Cd3HgS3Se in R3m
functional: r²SCAN
electron band mass: 0.10 m₀

Ti2VCN2 in I4/mmm
functional: SCAN
theoretical VBM–CBM gap: 0.00 eV

magnesium zinc selenide (MgZn3Se4) in P-43m
functional: r²SCAN
orientation-averaged phonon thermal conductivity at 300 K: 13.21 W m⁻¹ K⁻¹
average κL at 300 K (isotopically pure): 13.96 W m⁻¹ K⁻¹

SnZr3 in I4/mmm
functional: r²SCAN
remark: without LO-TO splitting
highest phonon wavenumber at q = 0 (without LO–TO splitting): 202 1/cm

CuAu-ordered CuInTe2 in P-4m2
functional: PET-OMAD-S (machine-learned potential)
orientation-averaged phonon thermal conductivity at 300 K: 7.715 W m⁻¹ K⁻¹
lattice thermal conductivity perpendicular to the c axis at 300 K: 7.992 W m⁻¹ K⁻¹
lattice thermal conductivity parallel to c (300 K): 7.162 W m⁻¹ K⁻¹
average κL at 300 K (isotopically pure): 7.826 W m⁻¹ K⁻¹
experiment: CuInTe2 (I-42d): thermal conductivity = 5.64 W/(m K) (polycrystal, 295 K, less the electrons' part, laser flash); CuInTe2 (chalcopyrite, I-42d): thermal conductivity = 4.9 W/(m K) (300 K)

Hf2AlSi2 in Immm
functional: SG4
lowest Γ-point phonon frequency excluding acoustic modes (imaginary reported as negative): 93.33 1/cm

Rh-Pt compound RhPt5 in C2/m, under uniaxial strain of +1.2% in the [100] direction
functional: r²SCAN
longest Pt bond length in the first coordination shell: 2.817 Å
average strain perpendicular to the loading direction: -0.455 %

AgHg2InSe3S in Cm
functional: GGA-PBEsol
transverse sound velocity vt of the polycrystalline aggregate: 1.468 km/s
θD^el: 164.1 K